First-principles data

compound	symmetry	case	method	remark	result	observed
Y5Pb3	P63/mcm	-	r2SCAN meta-GGA	-	formation energy -0.7 eV/atom	formation enthalpy -519 kJ/mol (give or take 0.037, by direct synthesis calorimetry)
Cr2O8Sr3	R-3m, no. 166	structure from r2SCAN with a Hubbard U correction	r2SCAN+U with independent particles and G0W0's gap	at long wavelengths	refractive index 2.11; birefringence 0.0844	-